Calculated properties

Formula, Space group, Case, Functional, Remark, Result, experimental value
zincblende Zn0.67Mg0.33O with 8.33% Y and 4.17% charge-compensating vacancies on the cation sublattice, -, "unstressed, disorder represented by a single Zn26Mg16Y4O48 quasirandom cell", r2SCAN, not checked against measurements, lattice constant a 4.588 Å, -
Ce-doped polar orthorhombic HfO2 (Pca2₁) with Ce on 6.25% of cation sites, -, "(001)-oriented film at +1% biaxial strain, single Hf30Ce2O64 special quasirandom structure", r2SCAN, not checked against measurements, lattice constant a 5.321 Å; lattice constant b 5.109 Å; lattice constant c 5.059 Å, -
wurtzite-phase Al0.67Sc0.33N in which phosphorus occupies 8.33% of the anion positions, -, "unstressed, disorder represented by a single Al32Sc16P4N44 quasirandom cell", HSE06, not checked against measurements, lattice constant a 3.318 Å; lattice constant c 5.094 Å, -
wurtzite AlN alloyed with Hf at 8.33% of the metal sites and C at 8.33% of the non-metal sites, -, "unstressed, disorder represented by a single Al44Hf4C4N44 quasirandom cell", r2SCAN, not checked against measurements, lattice constant a 3.177 Å; lattice constant c 4.952 Å, -
"Zn and Hf co-doped wurtzite AlN (8.33% and 8.33% of cation sites, respectively)", -, "(0001)-oriented film at +3% biaxial strain, single Al40Zn4Hf4N48 special quasirandom structure", LDA, not checked against measurements, lattice constant a 3.238 Å; lattice constant c 4.839 Å, -
ZB GaN containing 8.33% magnesium and 8.33% silicon (cation basis), -, "unstressed, disorder represented by a single Ga40Mg4Si4N48 quasirandom cell", r2SCAN, not checked against measurements, lattice constant a 4.485 Å, -
wz-AlN with a cation-site Lu concentration of 33.3%, -, "(0001)-oriented film at -1% biaxial strain, single Al32Lu16N48 special quasirandom structure", r2SCAN, not checked against measurements, lattice constant a 3.283 Å; lattice constant c 5.180 Å, -
L12 HfRh3, -, -, RPBE, -, lattice constant a 3.9724 Å, a = 3.911 Å (Cu3Au type)
"zinc and titanium co-doped AlN, rocksalt phase, at 8.33% and 8.33% of the cation sites, respectively", -, "unstressed, disorder represented by a single Al40Zn4Ti4N48 quasirandom cell", r2SCAN+rVV10, not checked against measurements, lattice constant a 4.080 Å, -
"In-substituted GaN in the layered hexagonal phase, kept flat, with In at 33.3% cation-site occupancy", -, "epitaxial constraint: wurtzite-phase (0001), biaxial strain +3%, single quasirandom configuration, Ga32In16N48", r2SCAN+rVV10, not checked against measurements, lattice constant a 3.394 Å; lattice constant c 4.936 Å, -
"polar orthorhombic (Pca21) HfO2 with Y on 6.25% of the cation sites and compensating vacancies on 1.56% of the O sites, with the dopants filling adjacent cation planes in turn, normal to the polar phase's b axis", -, "stress-free, Hf30Y2O63 cell", r2SCAN+rVV10, -, lattice constant a 5.246 Å; lattice constant b 5.034 Å; lattice constant c 5.069 Å, -
B2 MgAu, Pm-3m, -, PBEsol, -, lattice constant a 3.258 Å, a = 3.266 Å (CsCl type (B2))
wurtzite AlN with Zn on 8.33% of the cation sites and Si on 8.33% of the cation sites, -, "stress-free, one quasi-random Al40Zn4Si4N48 cell", PBEsol, not checked against measurements, lattice constant a 3.109 Å; lattice constant c 4.997 Å, -
anatase-type TiO2 containing 1 interstitial Li and 1 Ti-site Y for every 8 formula units, -, "most stable arrangement identified, P1 cell fully relaxed at 0 GPa, ideal anatase axis convention with a ≤ b", PBEsol, not checked against measurements; functionals give different space groups, lattice constant a 3.790 Å; lattice constant b 3.870 Å; lattice constant c 9.963 Å; volume per formula unit 36.54 Å³; largest deviation of a cell angle from 90° 0.2 degrees, -
rutile TiO2 with 2 Al for Ti and 1 O vacancy in 8 formula units, -, "lowest arrangement found, (110) film at +1% biaxial strain, space group Cm, the ideal rutile cell's axes a ≤ b", LDA, not checked against measurements, lattice constant a 4.513 Å; lattice constant b 4.513 Å; lattice constant c 2.957 Å; volume per formula unit 30.10 Å³; largest deviation of a cell angle from 90° 0.8 degrees, -
rs-GaN with 4.17 cation% B, -, "unstressed, disorder represented by a single Ga46B2N48 quasirandom cell", r2SCAN+rVV10, not checked against measurements, lattice constant a 4.222 Å, -
Zr2Si, "I4/mcm, No. 140", -, RPBE, -, lattice constant a 6.6689 Å; lattice constant c 5.3421 Å, "a = 6.581, c = 5.372 Å (diffraction)"
"B-substituted AlN in the layered hexagonal phase, kept flat, with B at 8.33% cation-site occupancy", -, "epitaxial constraint: wurtzite-phase (0001), biaxial strain -2%, single quasirandom configuration, Al44B4N48", r2SCAN+rVV10, not checked against measurements, lattice constant a 3.000 Å; lattice constant c 4.790 Å, -
Ni2B, "I4/mcm, No. 140", -, RPBE, -, lattice constant a 5.0109 Å; lattice constant c 4.2995 Å, "a = 4.99, c = 4.244 Å (CuAl2 type)"
h-GaN (layers fixed flat) with 50% Sc on the cation sublattice in fully substituted c-axis columns, -, "no applied stress or strain, modeled with a Ga24Sc24N48 cell", r2SCAN+rVV10, -, lattice constant a 3.519 Å; lattice constant c 4.508 Å, -
LaZn5, P6/mmm, -, r2SCAN, -, lattice constant a 5.427 Å; lattice constant c 4.200 Å, "a = 5.427, c = 4.225 Å (CaCu5 type)"
layered hexagonal (held flat) Al0.75Sc0.25N with Be on 6.25% of the cation sites and compensating vacancies on 2.08% of the N sites, -, "stress-free, one quasi-random Al33Sc12Be3N47 cell", r2SCAN, not checked against measurements, lattice constant a 3.394 Å; lattice constant c 4.240 Å, -
polar Pca2₁ phase of ZrO2 with 12.5 cat.% Sm and compensating vacancies on 3.12% of O sites, -, "unstressed, disorder represented by a single Zr28Sm4O62 quasirandom cell", PBEsol, not checked against measurements; a more distorted form of the stress-free polar phase is lower, lattice constant a 5.284 Å; lattice constant b 5.104 Å; lattice constant c 5.163 Å, -
polar Pca2₁ phase of ZrO2 with 3.12 cat.% Ca and compensating vacancies on 1.56% of O sites, -, "(111)-oriented film at 0% biaxial strain, single Zr31CaO63 special quasirandom structure", r2SCAN+rVV10, not checked against measurements, lattice constant a 5.273 Å; lattice constant b 5.067 Å; lattice constant c 5.102 Å, -